compound & symmetry & system & measured & functional & result \\
\hline
A15 trivanadium silicide & No. 223 & - & a = 4.72 Å (powder) & GGA-PBEsol & a-axis length 4.663 angstrom \\
Zn2HfSnO6 & R3 & B substituting for Zn (site 1 of 2), 1 in 8 & - & GGA-PBE & a-axis length 5.315 angstrom; cell length c 14.69 angstrom; ⟨d_NN⟩ (dopant site, 3-fold coordination) 1.416 angstrom; change in average atomic volume 0.979 % \\
boron nitride & No. 187 & - & a = 2.504, c = 6.674 Å (α-BN, graphite type) & rev-vdW-DF2 & a-axis length 2.511 angstrom; cell length c 6.480 angstrom \\
SnPtS₂Se₂ & No. 156 & bismuth replacing platinum (Bi(Pt)) (site 2 of 2), 25% Bi doping & - & r2SCAN+D3(BJ) & a-axis length 3.712 angstrom; cell length c 23.38 angstrom; ⟨d_NN⟩ (dopant site, 6-fold coordination) 2.761 angstrom; change in average atomic volume 3.006 % \\